First-principles data

rhombohedral Ge1 O8 Rb2 Se2 [R-3m, rhombohedral] by SevenNet-l3i5 (machine-learned potential) → polycrystalline shear modulus in the Voigt-Reuss-Hill approximation 18.45 GPa, Hill Young's modulus E_H 47.99 GPa, C11 67.64 GPa, C12 29.78 GPa, C13 23.03 GPa, C33 73.98 GPa
Ge2W [I4/mmm] by HSE → cell volume per atom 15 Å³/atom
monoclinic Cl2 O1 Se1 [P21/m, monoclinic], at a pressure of 1 GPa by r2SCAN+D3(BJ) → median of the optical transition energies 6.016 eV
monoclinic C2H7NS [Cc, monoclinic] by G0W0+BSE → binding energy of the lowest Q = 0 exciton 1.238 eV, photon energy of the first optically allowed exciton resonance 5.813 eV, refractive index at 589 nm including excitonic effects 1.711
tetragonal Cr1 Pt3 Si4 Y2 [P-4m2, tetragonal] by v2-sregTM → DOS within ~0.2 eV of E_F 0.387 states/eV per atom, spin polarisation of the electronic states near the Fermi level -3.39 %, largest single-site spin moment (m_max) 2.542 μB
cubic Au2 Ge1 [Fm-3m, cubic] by r²SCAN (remark: doubtful) → ρ 13.37 g/cc
monoclinic Cl4 Cs1 Cu4 I2 Rb1 [Pm, monoclinic] by GGA-PBEsol → formation energy from the elements -1.0 eV atom⁻¹
monoclinic Mo3 Ti4 [Cm, monoclinic] by r2SCAN+D3(BJ) → calculated VBM–CBM gap 0.0 eV
triclinic Cu2 Hg1 Pb1 S3 Se1 [P1, triclinic], P1 ordering, 50% unlike pairs by r²SCAN → cell volume per atom 23 Å³/atom
tetragonal Cr1 Fe5 Zn2 [I4/mmm, tetragonal] by rVV10 (remark: doubtful; without LO-TO splitting) → top zone-centre optical mode 271 cm^-1
C18H10Cl2O2S2 [P-1] by r2SCANh → calculated direct band gap 1.973 eV [experiment: optical gap 2.08 eV (295 K, optical spectroscopy)]
Ba5Si [P4/mmm] by HSE → DOS within ~0.2 eV of E_F 0.944 states/eV per atom
monoclinic Cs2 H2 Te1 [C2/c, monoclinic], (010) plane strained biaxially by +2% by GGA-PBEsol → electron effective mass 0.56 m_0
tetragonal Au9 Mn1 Nb2 [P4/mmm, tetragonal] by optPBE-vdW (remark: doubtful) → formation energy from the elements 0.1 eV atom⁻¹
tetragonal Al4 Co1 Ru5 [P4/mmm, tetragonal] by r²SCAN → DOS within ~0.2 eV of E_F 0.628 states/eV per atom, spin polarisation of the electronic states near the Fermi level 11.32 %, largest single-site spin moment (m_max) 2.338 μB
Ti4HfSiN2 [P-6m2] by r²SCAN → DOS within ~0.2 eV of E_F 0.608 states/eV per atom
hexagonal Li1 P1 Sr1 [P63/mmc, hexagonal] by optPBE-vdW → calculated direct band gap 1.513 eV
hexagonal Ge1 Mn2 Ni3 [P63/mmc, hexagonal] by HSE12s → calculated VBM–CBM gap 0.0 eV
rhombohedral Ge1 In1 P1 [R3m, rhombohedral] by MS1 → formation energy from the elements 0.1 eV atom⁻¹
tetragonal O1 Ti2 Zr2 [P4/mmm, tetragonal], (110) plane strained biaxially by +0.8% by r²SCAN → reflectivity R(λ = 589 nm) 59.38 %, optical constant n at 589 nm 3.213, extinction coefficient k at 589 nm 3.727, optical constant n at 193 nm 1.025, extinction coefficient k at 193 nm 1.821
rhombohedral Ho1 In1 Se2 [R-3m, rhombohedral] by HISS → largest single-site spin moment (m_max) 4.008 μB
monoclinic Au10 Co2 In1 Sn3 [Cm, monoclinic], spin-restricted by HSE (remark: doubtful: it relaxed to a cell whose proportions differ from the given one's by over 8%) → cell volume per atom 18 Å³/atom
orthorhombic Cd1 Hg1 Mg1 Te4 Zn1 [Pmm2, orthorhombic], uniaxial strain ∥ [010]: -1% by r²SCAN → harmonic mean of the directional hole effective masses 0.242 m_0, elastic strain energy 0.506 meV per atom, σ_uniaxial (tensile > 0) -0.458 GPa
Zr2Al3Ni [R-3m] by BEEF-vdW → DOS within ~0.2 eV of E_F 1.016 states/eV per atom